Task: estimate the r2SCAN+SOC result for a neutral C-on-N antisite in NbWCN (No. 25) (32-atom cell).
Answer: average DOS within approximately ±0.4 eV of the Fermi level 0.142 states/eV per atom

Q: What does WC give for PdCoO2 delafossite?
A: The average DOS within approximately ±0.4 eV of the Fermi level is 0.263 states/eV per atom.

Task: estimate the HSE06@PBE result for the (11-20) surface plane of MgBe2As2 (No. 164) (15.1 Å film).
Answer: E_vac − E_CBM 3.5 eV

As measured, GeSe (Pnma) has an electron affinity of 4.27 eV (ionisation energy less the band gap).
Task: estimate the WC result for a nanosheet of alpha-GeSe (4 layers).
Answer: E_vac − E_CBM 3.8 eV

Q: What does DFT (PBE) give for HfZrTi2O8 (P1)?
A: The average distance from Zr to its 7 nearest neighbors is 2.153 angstrom.

Task: estimate the SevenNet-0+D3(BJ) (machine-learned potential) result for NbCoPb (No. 216).
Answer: V/N 18 A^3/atom

Task: estimate the DFT (PBEsol) result for ordered CaI0.25Br1.75 (No. 8).
Answer: formation energy per atom -2.1 eV per atom

Q: What does revPBE+D3 give for CsRbCd2F6 (No. 225)?
A: The bulk modulus B_0 is 55 GPa.

Q: What does SevenNet-l3i5 (machine-learned potential) give for a neutral missing Zr atom in cubic BaZrO3 (No. 221) (40-atom cell, from the pure elements)?
A: The defect formation energy is 15.6 eV.

Q: What does rSCAN give for a neutral missing Al atom (site 2 of 4) in Ta3Al5 (No. 47) (32-atom cell)?
A: The average DOS within approximately ±0.4 eV of the Fermi level is 0.431 states/eV per atom.

Task: estimate the PBE+D3(BJ) result for WTiSe4 (No. 51).
Answer: average DOS within approximately ±0.4 eV of the Fermi level 0.549 states/eV per atom

Q: What does vdW-DF-C09 give for a neutral missing Te atom (next to 4 Zn) in CdZn2Te3 (No. 156) (24-atom cell)?
A: The calculated largest eigenvalue gap in the neighborhood of the Fermi level is 1.215 eV and the calculated E_LUMO − E_HOMO is 1.215 eV.

Q: What does vdW-DF-C09 give for the (001) surface plane of B1 TiC (10.7 Å film)?
A: The average DOS within approximately ±0.2 eV of the Fermi level is 0.158 states/eV per atom.

When K3AuO (Pm-3m) is measured, a = 5.24 Å (diffraction).
Task: estimate the DFT (PBEsol) result for antiperovskite K3AuO.
Answer: unit-cell parameter a 5.178 angstrom, ρ 3.950 g cm⁻³, average nearest-neighbor distance ⟨d_NN⟩ 2.803 angstrom and average distance from K to its 2 nearest neighbors 2.589 angstrom

Q: What does DFT (PBE) give for the (001) surface plane of Ti2Pd3 (No. 63) (4.6 Å film) (remark: doubtful: it includes the strain energy of another functional's geometry)?
A: The surface energy σ is 1.6 J/m².

Task: estimate the DFT (PBEsol) result for ordered CdS0.625Se0.375 (No. 156).
Answer: calculated largest eigenvalue gap in the neighborhood of the Fermi level 0.588 eV and calculated E_LUMO − E_HOMO 0.588 eV

Task: estimate the r2SCAN+rVV10 result for substitutional Cl on the Se site (site 3 of 3) in HfTiSSe3 (No. 156) (1 in 12).
Answer: average DOS within approximately ±0.4 eV of the Fermi level 0.220 states/eV per atom

Q: What does EAM (force field) give for the (0001) surface plane of delta-Al3Ni2 (9.7 Å film)?
A: The surface energy σ is 1.4 J/m².

Task: estimate the LAK result for SnPt2Se6 (P-3m1).
Answer: average DOS within approximately ±0.4 eV of the Fermi level 0.088 states/eV per atom

Q: What does DFT (PBEsol) give for substitutional Cd on the Al site in alpha-LiAlO2 (No. 166) (under +1% of biaxial strain in the (0001) plane ({111} on the underlying cubic axes), 14.3% Cd)?
A: The unit-cell parameter a is 2.831 angstrom, the lattice constant c is 14.40 angstrom, the average distance from the dopant site to its 6 nearest neighbors is 2.143 angstrom and the ΔV/V (per-atom volumes) is 1.719 %.

Task: estimate the DFT (PBE) result for the (110) surface plane of ordered Ta0.5Nb0.5C (No. 123) (8.9 Å film).
Answer: work function Φ 3.5 eV

Task: estimate the hybrid DFT (HSE06) result for the (001) surface plane of ordered Si0.5Sn0.5 (No. 51) (12.2 Å film, hydrogen-capped).
Answer: E_vac − E_VBM 4.8 eV

Task: estimate the hybrid DFT (HSE06) result for the (010) surface plane of Al4PAs2Sb (No. 8) (8.1 Å film).
Answer: E_vac − E_VBM 5.7 eV

Task: estimate the hybrid DFT (HSE06) result for a neutral Sn-on-Se antisite (next to 2 Sn and 1 Zr) in a sheet of Sn2ZrPtS4Se4 (36-atom cell) (remark: doubtful: the step to a band edge, which was taken from another method's bands, may not hold here).
Answer: calculated E_LUMO − E_HOMO 0.288 eV